Computed values

| Crystal | Symmetry | System | Functional | Remark | Result | expt. |
|---|---|---|---|---|---|---|
| tetragonal Au2BiY2 (100) surface | P4/mbm | slab thickness = 3.9 Å | rev-vdW-DF2 | doubtful: it includes the strain energy of another functional's geometry | E_surf 1.04 J/m^2 | - |
| K2VBr6 | - | (111) film, about 12 Å thick (on the ordered crystal's own axes), with Ag for the outermost K | PBEsol | - | average DOS within approximately ±0.2 eV of the Fermi level 0.661 states/eV per atom; DOS spin polarization near EF 99.98 %; largest atomic spin magnetic moment 1.046 μB | - |
| L12 InPt3 | Pm-3m | Fe substitutional on Pt, 1 out of 24 | r²SCAN | - | substitution energy E_sub -0.01 eV | - |
| CdHgZn3S5 | Pm | - | LDA | - | electron effective mass 0.12 m0 | - |
| orthorhombic Al2Ba3Ge2 | Immm | - | SevenNet-0 (machine-learned potential) | - | polycrystalline shear modulus in the Voigt-Reuss-Hill approximation 11.41 GPa; VRH Young's modulus 30.28 GPa; Hill-averaged Poisson ratio 0.326; speed of sound (longitudinal, polycrystalline) 3.155 km s⁻¹; transverse elastic wave velocity in the polycrystal 1.602 km s⁻¹; Debye temperature derived from elastic moduli 167.3 K | - |
| tetragonal Cr4Ir5V | P4/mmm | - | MACE-MPA-0 (machine-learned potential) | - | bulk modulus B 261 GPa | - |
| double perovskite CoNbO6Sr2 | Fm-3m | - | HSE06 | - | theoretical maximum gap around the Fermi energy 3.681 eV; theoretical electronic gap between occupied and empty levels 3.681 eV | - |
| tetragonal Mg5Pd (110) surface | P4/mmm | slab thickness = 9.1 Å | HSE06 | doubtful | average DOS within approximately ±0.2 eV of the Fermi level 0.297 states/eV per atom | - |
| monoclinic ordered Hf0.5Zr2.5C2 (100) surface | C2/m | slab thickness = 6.9 Å | r²SCAN | - | E_surf 1.49 J/m^2 | - |
| tetragonal MgN2Ta (101) surface | I41/amd | slab thickness = 7.7 Å | rev-vdW-DF2 | doubtful | work function φ 2.91 eV | - |
| orthorhombic La2Te5 | Cmcm | neutral La self-interstitial, supercell of 28 atoms | r2SCAN+D3(BJ) | - | maximum host-atom displacement Δr_max 1.208 Å | - |
| tetragonal Au2BaGa2 | P4/nmm | Al substitutional on Ga (4-fold site), 1 out of 16 | PBEsol | - | substitution energy E_sub -0.04 eV | - |
| tetragonal ditantalum silicide | I4/mcm | Pd substitutional on Ta, 1 out of 16 | optB88-vdW | doubtful: it includes the strain energy of another functional's geometry | substitution energy E_sub 0.68 eV | - |
| tetragonal Al2Cu3ScSe8Si | P-4 | - | PBEsol | - | theoretical Eg 1.46 eV | - |
| tetragonal ordered K0.5Na0.5MgBi | P4mm | neutral Mg vacancy, pure-element reservoirs, 24-atom supercell | r²SCAN | - | defect formation enthalpy ΔHf 2.17 eV | - |
| MnGeN2 | Pna21 | - | HSE06 | - | theoretical maximum gap around the Fermi energy 2.813 eV; theoretical electronic gap between occupied and empty levels 2.813 eV; largest atomic spin magnetic moment 4.167 μB | band gap = 2.5 eV (powder, diffuse reflectance), ordered moment = 3.5 μB (for Mn, 298 K) |